Computed values

- hexagonal PbLi<sub>2</sub>Si (space group P6<sub>3</sub>/mmc), at 2 GPa: LAK volume per atom 22 Å^3/atom
- beta-quartz silica, uniaxially strained by +0.75% along [1-100]: DFT-PBEsol (remark: doubtful) m<sub>h</sub>* (harmonic average over directions) 2.441 mₑ
- monoclinic GaSc<sub>4</sub>Y<sub>3</sub>N<sub>8</sub> (space group Pm): DFT-PBE crystal density 5.151 g/cc, average nearest-neighbor distance 2.231 angstrom, lattice constant a 5.790 angstrom, unit-cell parameter b 3.275 angstrom, unit-cell parameter c 10.81 angstrom, β angle of the conventional unit cell 98.96 deg
- orthorhombic Al<sub>3</sub>GaInAs<sub>5</sub> (space group Imm2): revPBE+D3(BJ) calculated E<sub>gap</sub> 1.0 eV
- GaAl3N4 (space group P-4m2): DFT (r2SCAN) calculated min. direct gap 3.937 eV [experiment: Al0.75Ga0.25N (alloy, wurtzite, P63mc): band gap = 5.25 eV (film, 300 K, deep-UV photoluminescence)]
- tetragonal Hf<sub>2</sub>ZrBa<sub>3</sub>O<sub>9</sub> (space group P4/mmm): MACE-MPA-0 (machine-learned potential) volume per atom 15 Å^3/atom
- tetragonal Al<sub>2</sub>NiTa (space group I-4m2): DFT-PBE volume per atom 15 Å^3/atom
- orthorhombic GaSc<sub>2</sub>N<sub>3</sub> (space group Immm), uniaxially strained by +3.6% along [100]: DFT-PBEsol lattice constant a 3.223 angstrom, unit-cell parameter b 4.407 angstrom, unit-cell parameter c 9.209 angstrom, crystal density 5.120 g/cc, average nearest-neighbor distance 2.204 angstrom, shortest bond length from Ga to its first coordination sphere 2.204 angstrom